Calculated properties

Formula	Symmetry	Case	Functional	Remark	Result	lab value
tetragonal Rb2SeBr6	I4/mmm	-	PBE	-	unit cell dimension a 7.681 angstrom; unit-cell edge length c 10.84 angstrom; mass per unit volume 3.786 g/cm³; mean NN distance 2.880 angstrom; mean Rb–neighbor distance (12 nearest neighbors) 3.840 angstrom	-
TaVO5	P21/m	-	HSE06	-	computed band-gap energy 3.01 eV	-
monoclinic Ga2Al2SbAs3	Cm	-	PW91	-	hole eff. mass (directional harmonic avg.) 0.107 mₑ	-
orthorhombic aluminum niobate	Pbcn	(010) slab, 16.9 Å film	PBEsol	-	E_vac − E_VBM 6.83 eV	-
sphalerite zinc selenide	-	-	PET-OMAD-S (machine-learned potential)	-	atomic volume 22.4 Å^3/atom	volume 22.55 Å³/atom (diffraction)
monoclinic GaAl5N6	Cm	carbon-for-nitrogen substitution (CN) (site 6 of 6), 16.7% C	PBE	-	unit cell dimension a 16.68 angstrom; lattice parameter b 3.111 angstrom; unit-cell edge length c 5.139 angstrom; average distance from the dopant site to its 4 nearest neighbors 2.004 angstrom; ΔV_atom/V_atom 2.652 %	-
tetragonal Cs2PtCl5F	I4mm	-	PET-MAD-S 1.6 (machine-learned potential)	-	transverse acoustic velocity v_T in polycrystalline form 1.338 km/s; Debye temperature Θ_D from the average sound velocity 143.1 K	-
rhombohedral Hf3W3Sb2	R32	germanium-for-antimony substitution (GeSb), 12.5% Ge	PBEsol	-	unit cell dimension a 7.404 angstrom; unit-cell edge length c 9.128 angstrom; average distance from the dopant site to its 12 nearest neighbors 2.886 angstrom; ΔV_atom/V_atom -0.796 %	-
tetragonal Hg3SeTe2	I-4m2	(100) slab, 9.0 Å film	PET-OMat-S+D3(BJ) (machine-learned potential)	-	surface energy per unit area 0.26 J m-2	-
monoclinic PtCu2	P21/m	-	PBEsol	-	formation energy per atom -0.11 eV per atom	-
monoclinic Co6Pd	C2/m	(100) slab, 11.7 Å film	PBEsol	-	surface energy per unit area 2.92 J m-2	-
Ba2ZrTiO6	Fm-3m	neutral Ba vacancy, 40-atom cell, from the pure elements	PBEsol	doubtful: it includes the strain energy of another functional's geometry	defect formation energy 8.92 eV	-
In2GaS3	-	2D sheet	PW91	-	EA 4.25 eV	-
NiMg	Pm-3m	(110) surface, 10.6 Å film	PBE	-	vacuum work function 4.02 eV	-
trigonal VMoN2	P3m1	iron-for-vanadium substitution (Fe_V) (site 1 of 2), 12.5% Fe	PBEsol	-	electronic DOS in a window of about ±0.4 eV centered on the Fermi energy 0.452 states/eV per atom; near-E_F spin polarization 6.26 %; total spin moment m_s of the cell 1.742 μ_B; maximum spin magnetic moment on a single atom 1.969 μ_B	-
Sn2Te2SSe	Cm	-	RPBE+D3+SOC	doubtful: it includes the strain energy of another functional's geometry	formation energy per atom -0.22 eV per atom	-
1T-PtSe2	P-3m1	sheet, 2 layers	LDA	-	E_vac − E_VBM 5.03 eV	-
trigonal WMoSSe3	P3m1	tellurium-for-selenium substitution (TeSe) (site 1 of 3), 1 in 12	r2SCAN+rVV10	-	computed largest energy gap near the Fermi level 0.805 eV; computed energy separation between the highest filled and lowest empty states 0.805 eV	-
germanium telluride	-	2D sheet	PBE	-	E_vac − E_VBM 4.29 eV	-
monoclinic InAl2GaAs2Sb2	Pm	-	PBEsol	-	formation energy per atom -0.19 eV per atom	-
hexagonal tungsten dinitride	P63/mmc	(11-20) slab, 8.8 Å film	rSCAN	doubtful: it includes the strain energy of another functional's geometry	surface energy per unit area 3.67 J m-2	-
orthorhombic MgZn2Se3	Imm2	(010) slab, 12.2 Å film	r2SCAN	-	mean NN distance 2.436 angstrom; extent of the slab's atomic coordinates along the surface normal 10.60 angstrom; minimum interatomic distance 2.390 angstrom	-
WSiC2	Pmn21	-	PBEsol	-	formation energy per atom 0.34 eV per atom	-
orthorhombic ordered W0.5Mo0.5S2	Pmmn	2D sheet, 1 layer	rev-vdW-DF2	-	effective mass of electrons 0.43 mₑ	-